DFT results

* MnBi2Te4 in R-3m, Cl atom occupying a Te lattice site (next to 3 Mn), 1 in 16: PBE+D3(BJ) (remark: doubtful: the moment doesn't fit the electron count, so bands are partly filled on this k-mesh) calculated widest gap near the Fermi level 0.279 eV, calculated gap between filled and empty levels 0.000 eV [experimental value: undoped MnBi2Te4 (R-3m): band gap = 0.17 eV (single crystal, 30 K, infrared interband onset)]
* ordered Si1.5Ge0.5C in Cc, (0 1 0) surface plane, 15.2 Å film: DFT (PBEsol) work function 4.89 eV
* chalcopyrite Ga0.5Al0.5P, (1 1 0) surface plane, 9.6 Å film: r2SCAN+D3(BJ) surface energy 1.14 J/m2
* PdNiBiSb in P3m1, (11-20) surface plane, 6.2 Å film: DFT (PBE) mean distance to the nearest neighbour 2.608 Å, distance between the film's outermost nuclei 4.303 Å, shortest distance between two atoms 2.509 Å
* P, substitutional Zn atom in a sheet, 1 in 32: r2SCAN meta-GGA work function 5.83 eV
* CaPbTe2 in P4/mmm, neutral interstitial H, 32-atom cell: DFT (PBE) (remark: doubtful) calculated widest gap near the Fermi level 0.444 eV
* ordered Sn0.25Si0.75C in P-43m, Al atom occupying a Sn lattice site, 1 in 4: DFT-LDA (remark: doubtful: it includes the strain energy of another functional's geometry) substitution energy -1.05 eV
* ordered Sn2.25Si0.75O4 in C222, neutral Sn vacancy defect (site 2 of 3), 28-atom cell, from the pure elements: SevenNet-l3i5 (machine-learned potential) formation energy 2.41 eV
* W3MoSe8 in Pmm2, Cl substituting for Se (site 3 of 4), 1 in 16: DFT (PBE) (remark: doubtful) net spin moment of the cell 0.000 μB, largest spin moment on one atom 0.000 μB
* Ti4HfRuC2N4 in C2: r2SCAN meta-GGA formation energy -1.29 eV/atom
* TaWS3Se in P3m1, Cl atom occupying a S lattice site (site 2 of 3), 1 in 12: PBE+D3(BJ) density of states within about 0.4 eV of the Fermi level 0.323 states/eV per atom
* YN in P63/mmc, Si substituting for N, 1 in 24: DFT-LDA (remark: doubtful: it includes the strain energy of another functional's geometry) substitution energy 6.27 eV
* ordered Mg0.2Zn0.8O in I4/mmm, (1 1 0) surface plane, 4.3 Å film: r2SCAN meta-GGA surface energy 0.88 J/m2
* Cd2ZnSTe2 in P3m1, (11-20) surface plane, 4.3 Å film: DFT (PBEsol) electron affinity 3.44 eV
* InAl2N3 in P3m1, Cd atom occupying an Al lattice site (site 2 of 4), 1 in 12: DFT (PBEsol) (remark: doubtful: the moment doesn't fit the electron count, so bands are partly filled on this k-mesh) net spin moment of the cell 0.752 μB, largest spin moment on one atom 0.202 μB
* MgCdSTe in R3m, (11-20) surface plane, 6.5 Å film: RPBE+D3 calculated smallest direct gap 2.070 eV
* Ti6C5N in C2/m: DFT-LDA lowest optical phonon at the zone centre (negative if imaginary) 261.3 cm⁻¹
* HfNF in F-43m, (1 1 0) surface plane, 9.1 Å film: AM05 calculated smallest direct gap 3.416 eV
* CoNiAl2, (110) film, about 10 Å thick, with In for the outermost Al: DFT (PBE) density of states within about 0.2 eV of the Fermi level 0.522 states/eV per atom
* YScTa2O8 in P2, neutral Ta vacancy (site 2 of 2), 24-atom cell, from the pure elements: SevenNet-l3i5 (machine-learned potential) formation energy 16.92 eV
* GeSb2Se4, 2D sheet: vdW-DF2 calculated gap between filled and empty levels 0.138 eV
* CdI2-type NiO2, neutral O vacancy defect, under -0.5% of biaxial strain in the (0001) plane, 27-atom cell: PBE+D3(BJ) mean outward shift of the defect site's first shell of neighbours -0.011 Å, largest shift of a host atom 0.038 Å
* Ca2Au2Pb in P4/mbm, (100) surface, 7.8 Å film: PBE+D3 (remark: doubtful: it includes the strain energy of another functional's geometry) surface energy 1.15 J/m2
* Li3NbTe2S2 in Cmm2: TPSS hole mass (harmonic mean over directions) 1.288 m_e, energy of mixing from Li3NbS4 and Li3NbTe4 in the P-43m structure -5.790 meV/atom
* FeTeS in Pmn2_1: DFT (PBE) formation energy -0.27 eV/atom
* B4PN3 in P-43m: DFT (PBEsol) static dielectric constant 8.4
* ordered GeTe0.25Se0.75, 2D sheet: PW91 (remark: doubtful: it includes the strain energy of another functional's geometry) energy of mixing from GeSe and GeTe as such sheets 9.723 meV/atom
* Hf2TiWSi8 in C222, neutral interstitial C, 24-atom cell: DFT-LDA density of states within about 0.4 eV of the Fermi level 0.320 states/eV per atom
* CsCl-type IrAl, (1 1 0) surface plane, 10.5 Å film: MACE-MPA-0 (machine-learned potential) surface energy 1.87 J/m2
* La3Sn in Pm-3m, Al atom occupying a Sn lattice site, 1 in 8: PW91 (remark: doubtful: it includes the strain energy of another functional's geometry) substitution energy 1.14 eV
* TiSn3S4Se4 in Cm, P atom occupying a S lattice site (site 2 of 3), 12.5% P: DFT-LDA calculated gap between filled and empty levels 0.000 eV
* Hf4NbC5 in I4/mmm, (1 1 0) surface plane, 4.6 Å film: PET-OMat-S (machine-learned potential) surface energy 1.68 J/m2